We ran r²SCAN on Sn2ZnO3 (space group C2/m) and found that its V/N is 16 Å3/atom.
When GaScGeSiO<sub>7</sub> (space group No. 1) (ε<sub>biax</sub> = -3% in the (001) plane, all other strains zero) is calculated with r²SCAN, the lowest zone-center optical phonon frequency (negative if imaginary) is 133.1 cm⁻¹, the mean clamped-ion dielectric constant is 3.451 and the static refractive index n(0) averaged over directions is 1.858.
When Al<sub>4</sub>AuMn (space group No. 97) ([001] axis strained uniaxially by +1.5%) is calculated with LDA, the total magnetic moment per atom is 0.3 μ_B/atom.
When Al<sub>3</sub>Zr<sub>3</sub>C<sub>5</sub> (space group No. 194) ([0001] axis strained uniaxially by +1%) is calculated with PBEsol, the ⟨ε<sub>⊥</sub>⟩ is -0.175 %.
We ran r²SCAN on VHf<sub>2</sub>N<sub>3</sub> (space group No. 71) ((110)-layered antiferromagnetic order) (remark: doubtful: it includes the strain energy of another functional's geometry) and found that its total energy referenced to the ferromagnetically initialised calculation is 115.8 meV per V atom.
We ran PET-MAD-S 1.6 (machine-learned potential) on rock-salt RbCl (ε<sub>biax</sub> = -1.5% in the (001) plane) and found that its V/N is 35 Å3/atom. Experimentally, unstrained RbCl (Fm-3m) has a volume of 35.60 Å³/atom (diffraction).
We ran r²SCAN on GeBiSbS<sub>4</sub> (space group No. 160) and found that its calculated direct band gap is 0.275 eV.
When AlB<sub>5</sub>N<sub>6</sub> (space group No. 155) (ε<sub>biax</sub> = +2% in the (0001) plane, all other strains zero) is calculated with revPBE+D3(BJ), the calculated direct band gap is 3.626 eV.
We ran PET-MAD-S 1.6 (machine-learned potential) on HfMoO5 (space group I4mm) and found that its V/N is 19 Å3/atom.
We ran SevenNet-0 (machine-learned potential) on Al<sub>4</sub>Ga<sub>4</sub>NP<sub>7</sub> (space group No. 8) and found that its V/N is 20 Å3/atom.
When zinc-blende GaSb (space group F-43m) (+0.8% uniaxial strain along [001]) is calculated with r²SCAN, the V/N is 29 Å3/atom.
We ran PET-OMat-S (machine-learned potential) on Sc<sub>2</sub>Lu<sub>2</sub>Si<sub>3</sub> (space group No. 187) (under 6 GPa pressure) and found that its V/N is 23 Å3/atom.
When MoNbS<sub>4</sub> (space group No. 8) is calculated with r²SCAN+rVV10, the average S-site bond length (3 nearest neighbors) is 2.437 Å.
When half-Heusler BiPtY is calculated with SevenNet-0 (machine-learned potential), the V/N is 26 Å3/atom.
We ran PET-OMat-S (machine-learned potential) on NiAg2Cu4 (space group I4mm) (-4.5% biaxial strain in the (001) plane) and found that its V/N is 13 Å3/atom.
We ran PBEsol on Hg<sub>3</sub>S<sub>2</sub>Te (space group No. 156) and found that its shear modulus (VRH average) is 13.62 GPa, its Young's modulus E in the Hill approximation is 37.52 GPa, its C<sub>11</sub> is 73.88 GPa, its C<sub>12</sub> is 40.63 GPa, its C<sub>13</sub> is 36.93 GPa and its C<sub>33</sub> is 84.20 GPa.
When PtHfSi (space group No. 216) ([001] axis strained uniaxially by +1%) is calculated with HSE06@PBE, the calculated direct band gap is 2.658 eV.
We ran LDA on BSb (space group F-43m) and found that its mean clamped-ion dielectric constant is 11.00, its static refractive index n(0) averaged over directions is 3.316 and its birefringence Δn (n<sub>e</sub> − n<sub>o</sub>) is 0.000.
When In<sub>2</sub>SeS (space group No. 160) is calculated with LDA (remark: without LO-TO splitting), the maximum zone-center phonon frequency (no LO-TO splitting) is 269 cm⁻¹.
When Ag<sub>4</sub>ReEr (space group No. 216) is calculated with r²SCAN, the density of states within about 0.2 eV of the Fermi energy is 0.953 states/eV per atom, the spin polarization around the Fermi energy is -22.85 % and the maximum atom-resolved spin moment is 2.850 μ_B.
When Zr<sub>2</sub>Sr<sub>2</sub>TeSe<sub>5</sub> (space group No. 38) is calculated with r²SCAN, the calculated band gap E<sub>g</sub> is 0.0 eV.
When Sr2MnReBi4 (space group I-4m2) is calculated with LDA, the total magnetic moment per atom is 0.3 μ_B/atom.
When Sc<sub>5</sub>YN<sub>6</sub> (space group No. 47) (ε<sub>biax</sub> = -1.6% in the (001) plane) is calculated with PET-MAD-S 1.6 (machine-learned potential), the E<sub>strain</sub> is 8.604 meV/atom and the mean in-plane stress σ<sub>∥</sub> (positive = tensile) is -7.492 GPa.
We ran PBE on FeNi (space group No. 12) ([001] axis strained uniaxially by -0.8%) and found that its length of lattice vector a is 8.349 Å, its b-axis lattice constant is 2.527 Å, its lattice parameter c is 4.357 Å, its calculated density is 8.411 g/cm³, its mean nearest-neighbour distance is 2.463 Å and its shortest bond length from Ni to its first coordination sphere is 2.463 Å. As measured, unstrained FeNi (tetrataenite, P4/mmm) has a density of 8.28 g/cm³.
We ran LAK on HgZn<sub>5</sub>Se<sub>6</sub> (space group No. 156) and found that its directionally averaged hole effective mass (harmonic mean) is 0.445 mₑ.
We ran PBE on VEr<sub>3</sub>BeS<sub>7</sub> (space group No. 173) and found that its length of lattice vector a is 9.510 Å and its lattice parameter c is 6.000 Å.
We ran MACE-MPA-0 (machine-learned potential) on TaKO<sub>3</sub> (space group No. 62) (remark: doubtful) and found that its V/N is 16 Å3/atom. Measurements on TaKO3 (Pm-3m) find a volume of 12.69 Å³/atom (298 K, diffraction).
When Sn<sub>3</sub>Ge<sub>5</sub> (space group No. 156) ([11-20] axis strained uniaxially by +0.75%) is calculated with GFN1-xTB (tight binding), the E<sub>strain</sub> is 0.100 meV/atom and the uniaxial stress (+ tensile, − compressive) is 0.222 GPa.
We ran r²SCAN on InBP<sub>2</sub> (space group No. 156) and found that its length of lattice vector a is 3.645 Å, its lattice parameter c is 6.316 Å, its calculated density is 4.285 g/cm³, its mean nearest-neighbour distance is 2.135 Å, its shortest bond length from B to its first coordination sphere is 1.955 Å and its longest B–X distance (X = first-shell neighbor) is 2.192 Å.
When hexagonal Gd<sub>2</sub>O<sub>3</sub> (space group No. 164) ([1-100] axis strained uniaxially by -4.5%) is calculated with PBEsol, the ⟨ε<sub>⊥</sub>⟩ is 2.163 %.
We ran PBEsol on Rb2AuGaCl6 (space group Fm-3m) and found that its V/N is 25 Å3/atom.
When Ta<sub>2</sub>ScYO<sub>8</sub> (space group No. 3) (ε<sub>biax</sub> = +1.5% in the (001) plane) is calculated with PBEsol, the length of lattice vector a is 5.035 Å, the b-axis lattice constant is 5.735 Å, the lattice parameter c is 5.117 Å, the calculated density is 7.018 g/cm³, the mean nearest-neighbour distance is 1.970 Å and the shortest bond length from Sc to its first coordination sphere is 2.105 Å.